Computed values

Crystal; Symmetry; experiment; Functional; Average volume per atom [Å^3/atom]
monoclinic vanadium phosphide (VP4); C2/c, no. 15; -; GGA-PBEsol; 15.4
orthorhombic tungsten indium oxide (WInO4); Cmmm, no. 65; -; r2SCAN meta-GGA; 12.0
MnCu2In; Fm-3m; volume 15.02 Å³/atom (diffraction); AM05; 14.2
Al5Ga3Sb4As4; Cm; -; SevenNet-l3i5+D3(BJ) (machine-learned potential); 26.2
tetragonal Yb2NbAsO8; I-4m2, no. 119; -; MACE-MPA-0 (machine-learned potential); 14.9
rhombohedral hafnium titanium nickel silicide (HfTiNi2Si2); R3m, no. 160; -; GAM; 14.8
tetragonal Cu8SiGe; P4/m, no. 83; -; r2SCAN-L; 12.2
monoclinic Hf2RuAu6 intermetallic; C2/m, no. 12; -; GGA-PBEsol; 17.1
orthorhombic potassium lithium silver iodide (KLiAg2I4); I222, no. 23; -; r2SCAN meta-GGA; 35.8
hexagonal Sc3PdPt2Sn3 intermetallic; P-62m, no. 189; -; WC; 19.0
monoclinic cesium rubidium silver telluride (CsRbAg6Te4); C2/m, no. 12; -; HISS; 39.3
tetragonal hafnium telluride (HfTe); I4_1md, no. 109; -; PET-OMat-S (machine-learned potential); 23.6
monoclinic W2Mo3S6Se4; Cm, no. 8; -; r2SCAN+D3(BJ); 19.0
monoclinic zirconium titanium selenide (ZrTiSe4); P2/m, no. 10; volume 23.13 Å³/atom (diffraction); r2SCAN+D3(BJ); 23.7
tetragonal barium calcium zinc nitride (BaCaZnN2); I4mm, no. 107; -; HISS; 19.7
Mg3S2Se; Cm; -; PET-MAD-S 1.6 (machine-learned potential); 23.9
monoclinic Ag8In2Sn intermetallic; C2/m, no. 12; -; r2SCAN+D3(BJ); 18.3
monoclinic copper zirconium telluride (Cu2ZrTe3); C2/m, no. 12; -; r2SCAN meta-GGA; 25.5
orthorhombic Y4BSe3; Cmmm, no. 65; -; PET-OMat-S (machine-learned potential); 23.1
rock-salt GaTe; -; GaTe (C2/m): volume 29.94 Å³/atom (diffraction); r2SCAN-L; 25.4
monoclinic Zr2GaSe3S; C2/m, no. 12; -; GGA-PBEsol; 24.4
monoclinic SbVS4; C2/m, no. 12; -; rVV10; 21.4
tetragonal Cs2SnCl4I2; I4/mmm, no. 139; -; GGA-PBEsol; 34.9
orthorhombic AgRh3Pt5 intermetallic; Fmm2, no. 42; -; GGA-PBEsol; 14.7
tetragonal MnFeAu8Zn6 intermetallic; I4/mmm, no. 139; -; r2SCAN meta-GGA; 15.7
Sc4TaPN4; Immm; -; vdW-DF2; 13.2
orthorhombic scandium rhodium arsenide (ScRhAs); Pnma, no. 62; -; GGA-PBEsol; 16.0
tetragonal Ti2Ag intermetallic; I4/mmm, no. 139; -; GGA-PBEsol; 16.6
tetragonal tantalum niobium germanide (TaNb2Ge2); P4/mbm, no. 127; -; GGA-PBEsol; 16.3
BaSrSbI; R3m; -; r2SCAN meta-GGA; 43.3
monoclinic Ag2HgSiSeTe3; Cm, no. 8; -; MACE-MPA-0+D3(BJ) (machine-learned potential); 29.6
orthorhombic titanium ruthenium phosphide (TiRu3P2); Pmc2_1, no. 26; -; GGA-PBEsol; 13.2